Computed values

BaSrBiTaO$_6$ (Cm) by SCAN+rVV10 -> calculated lowest direct band-gap energy E$_{dir}$ 2.945 eV
Mg$_2$STe (I-42d) by GW (G0W0 from r²SCAN) -> calculated lowest direct band-gap energy E$_{dir}$ 4.136 eV
CsCuS (Cmcm), +2.4% [010] uniaxial strain, lateral dimensions fixed by r²SCAN -> calculated lowest direct band-gap energy E$_{dir}$ 1.804 eV
AgZn2InSe4 (I-42m) by HISS -> calculated lowest direct band-gap energy E$_{dir}$ 1.964 eV, direction-averaged hole mass m$_h$ (harmonic mean) 0.310 m_e
LuBiO$_3$ (R-3), external pressure of 4 GPa by WC -> calculated lowest direct band-gap energy E$_{dir}$ 2.474 eV
SnS$_2$ (R-3m) by DFT-LDA -> calculated lowest direct band-gap energy E$_{dir}$ 1.101 eV [experiment: SnS2 (CdI2 type, P-3m1): smallest direct gap 2.88 eV (single crystal, forbidden direct transitions, optical absorption)]
SrHfO3 (Cmcm) by GGA-PBEsol -> calculated lowest direct band-gap energy E$_{dir}$ 3.137 eV [experiment: SrHfO3 (Pnma): band gap 6.1 eV (film, spectroscopic ellipsometry)]
ZnIn$_2$O$_4$ (R3m) by HSE06+D3(BJ) -> calculated lowest direct band-gap energy E$_{dir}$ 2.191 eV